formula & symmetry & system & method & remark & result & experiment \\
\hline
ScSbNi2O6 & R3 & (11-20) biaxial strain, ε = -0.5% & r²SCAN+rVV10 & not the ground state & maximum local spin moment 1.677 μ_B & unstrained ScSbNi2O6 (R3): ordered moment 1.72 μB (for Ni, 4 K, neutron powder diffraction) \\
half-Heusler ErPdSb & - & - & WC & - & maximum local spin moment 2.643 μ_B & - \\
Fr2MoOI5 & I4mm & [110] axis strained by -4.5%, remaining dimensions unchanged & LAK & not the ground state & maximum local spin moment 0.897 μ_B & - \\
K2CoF2Br2 & C2/m & (001) biaxial strain, ε = +2% & optB88-vdW & - & maximum local spin moment 2.560 μ_B & - \\
MnZn2CoSe4 & P-42m & uniaxially strained by -0.75% along [001] & r2SCAN & - & maximum local spin moment 4.290 μ_B; strain energy 0.192 meV per atom; applied uniaxial stress (σ > 0 for tension) -0.357 GPa & - \\
nickel perrhenate & P-3m1 & (0001) biaxial strain, ε = +2% & SCAN+rVV10 & - & maximum local spin moment 1.714 μ_B; strain energy 3.621 meV per atom; mean in-plane normal stress in the tension-positive convention 1.819 GPa & - \\
Co4N & Pm-3m & +2.4% biaxial strain in the (001) plane & HSEsol & doubtful: the cells may be in different spin or electronic states, so their differences needn't come from the stated change & maximum local spin moment 2.195 μ_B & Co4N (Pm-3m): ordered moment 1.75 μB (film, for Co, 17 K, polarised neutron reflectivity at 0.5 T) \\
CoRh3O8 & R-3m & - & HISS & - & maximum local spin moment 0.786 μ_B & - \\
ilmenite-type sodium manganese trichloride & - & (11-20) biaxial strain, ε = -1.5% & r2SCAN & - & maximum local spin moment 4.564 μ_B; strain energy 1.615 meV per atom; mean in-plane normal stress in the tension-positive convention -0.750 GPa & - \\
orthorhombic copper germanate & - & uniaxially strained by -0.5% along [010] & PBEsol+D3(BJ) & not the ground state & maximum local spin moment 0.579 μ_B & - \\
TiIrCoAl & F-43m & cell parameters taken from HfIrCoAl & LDA & doubtful: the smearing may have much effect on the result & maximum local spin moment 0.766 μ_B & - \\
FeVO4 & F222 & on the lattice of FeNbO4 & HSE06 & - & maximum local spin moment 4.147 μ_B & unstrained FeVO4 (P-1): ordered moment 4.51 μB (for Fe, the largest of three sites, along the ellipse's major axis, at 2 K, by neutron diffraction) \\
LuOsH6 & R-3m & - & HISS & doubtful: the result may have an error that comes from the set-up or the analysis & maximum local spin moment 0.462 μ_B & - \\
RhO2F6 & P-1 & at a pressure of 8 GPa & HSE06+D3(BJ) & - & maximum local spin moment 1.154 μ_B & - \\
Sr2Li2CoO2S2 & I4/mmm & uniaxially strained by +1.5% along [001] & HSE06 & - & maximum local spin moment 2.427 μ_B & - \\
NiAlF6 & C2/m & - & LDA & - & maximum local spin moment 0.786 μ_B & - \\
GdCuO2 & P63/mmc & at 3 GPa & r2SCAN & - & maximum local spin moment 6.909 μ_B & - \\
barium iron tantalate & Fm-3m & - & PBEsol+SOC & not the ground state & maximum local spin moment 3.966 μ_B; maximum on-site orbital magnetic moment (absolute value) 0.025 μ_B & - \\
MnZrF6 & R-3 & on the lattice of MnVF6 & LDA & - & maximum local spin moment 4.817 μ_B & - \\
trirutile nickel tantalate & - & - & r²SCAN+rVV10 & - & maximum local spin moment 1.690 μ_B & ordered moment 1.6 μB (for Ni, 1.5 K, neutron powder diffraction) \\
Na3MnH6 & R-3 & under biaxial strain of -3.6% in the (11-20) plane, other dimensions fixed & LDA & - & maximum local spin moment 2.327 μ_B & - \\
NiSiO3 & R-3 & -2.25% uniaxial strain along [0001], other dimensions held & DD-RSH-CAM & - & maximum local spin moment 1.835 μ_B & - \\
Hg2MnZnS2Se2 & P1 & under biaxial strain of +3% in the (001) plane, other dimensions fixed & LDA & - & maximum local spin moment 4.631 μ_B & - \\
Cu2MnSiSe4 & I-42m & (001) biaxial strain, ε = +1.6% & PBEsol+SOC & - & maximum local spin moment 4.245 μ_B; maximum on-site orbital magnetic moment (absolute value) 0.017 μ_B & - \\